Simulation summary

YSc₃AlInAs₆ (Pmm2, no. 25) | revTPSS | N(E) within ~0.4 eV of EF: 0.211 states/eV per atom
MgZnSc4O8 (F-43m) | PW91 | heat of formation: -3.25 eV atom⁻¹
quartz (silica) (P3₂21, no. 154), (0001) in-plane biaxial strain of +2.4% | r²SCAN (remark: doubtful) | hole effective mass (harmonic mean over directions): 3.324 m_0
LaPdGa₂ (Cmmm, no. 65) | GGA-PBE | a: 4.332 Å | unit-cell parameter b: 18.49 Å | lattice constant c: 4.336 Å | ρ_calc: 7.359 g/cm³ | mean nearest-neighbor separation: 2.734 Å | smallest first-neighbour distance of gallium: 2.519 Å
Sn₂SiGeO₈ (Pmmm, no. 47), uniaxial [100] strain of +0.5% | GGA-PBEsol | mean atomic volume: 10.5 Å3/atom
HfZrS₄, two-dimensional structure, at the lattice parameters of HfTiS₄ | GGA-PBE | ionization potential: 6.17 eV
GeSb₂SeTe₃, two-dimensional structure, uniaxial ΔL/L0 = +1.2% along the in-plane direction orthogonal to a shortest lattice vector | LDA (remark: doubtful) | ionization potential: 5.75 eV
Fe5Hg3Ge2 (Cmcm) | GGA-PBE | heat of formation: 0.15 eV atom⁻¹
Hf₂Ti₅N₇ (C2/m, no. 12), C2/m ordering, 48% unlike pairs | r²SCAN | heat of formation: -1.97 eV atom⁻¹
AlGaO₃ (R3c, no. 161), (0001) in-plane biaxial strain of +3.6%, no out-of-plane cell relaxation | GGA-PBE | hole effective mass (harmonic mean over directions): 1.877 m_0 | energy relative to the unstrained structure: 39.96 meV/atom | ⟨σ∥⟩ (tension positive): 17.57 GPa
TiGe (F4̄3m, no. 216) | r²SCAN | mean atomic volume: 24.6 Å3/atom
Al₃P₂As (Imm2, no. 44) | LDA | polycrystalline longitudinal elastic wave velocity vl: 7.100 km s⁻¹ | polycrystalline shear wave velocity: 4.024 km s⁻¹ | Debye temperature from elastic constants: 484.9 K
In₄Ga₂P₃Sb₃ (Cm, no. 8) | MACE-MPA-0+D3(BJ) (machine-learned potential) | Debye temperature from elastic constants: 231.8 K
YSc₂Ga₂N₅ (Imm2, no. 44), uniaxial [001] strain of -0.8% | LDA | mean atomic volume: 10.9 Å3/atom
TaVRh₂ (P4/mmm, no. 123) | PET-OMat-S (machine-learned potential) | elastic stiffness c44: 114.3 GPa | Poisson's ratio (Voigt–Reuss–Hill average): 0.323 | polycrystalline longitudinal elastic wave velocity vl: 5.263 km s⁻¹ | polycrystalline shear wave velocity: 2.691 km s⁻¹ | Debye temperature from elastic constants: 365.6 K
SnPtS₂Se₂ (P2/m, no. 10) | PBE+D3(BJ) (remark: doubtful: the gap is so narrow that the bands may be inverted) | hole effective mass (harmonic mean over directions): 0.275 m_0
fcc platinum | GGA-PBE | elastic stiffness c44: 78.97 GPa | Poisson's ratio (Voigt–Reuss–Hill average): 0.381 | polycrystalline longitudinal elastic wave velocity vl: 4.082 km s⁻¹ | polycrystalline shear wave velocity: 1.788 km s⁻¹ | Debye temperature from elastic constants: 240.2 K [measured: C44 = 76.5 GPa (fcc), Poisson's ratio = 0.39 (298 K), longitudinal speed of sound = 3.96 km/s (polycrystal, 293 K), transverse speed of sound = 1730 m/s (293 K), Debye temperature = 229 K]
InScAl₂Sb₄ (Pmm2, no. 25) | revPBE | hole effective mass (harmonic mean over directions): 0.327 m_0
Nb6WC2As5 (P3m1) | GGA-PBEsol | mean atomic volume: 15.1 Å3/atom
RuNi (P4/mmm), on the lattice of RuIr | LDA | net magnetic moment μ: 0.00 μB/atom
Al₅PAs₄ (I4̄, no. 82), (001) in-plane biaxial strain of -1.5% | HSE06@PBE | calculated minimum direct band gap: 2.389 eV
Ag₄Cu₃Al (Pmm2, no. 25), (100) in-plane biaxial strain of +1% | LDA | N(E) within ~0.2 eV of EF: 0.290 states/eV per atom | energy relative to the unstrained structure: 1.532 meV/atom | ⟨σ∥⟩ (tension positive): 1.845 GPa
PtCuAl₄ (P4/mmm, no. 123) | EAM (force field) | lowest optical-branch frequency at the BZ center (negative for an imaginary mode): -83.93 1/cm
ScAlBi₂ (R3̄m, no. 166) | rSCAN | N(E) within ~0.2 eV of EF: 0.486 states/eV per atom | average band velocity magnitude at EF: 5.184 10⁵ m/s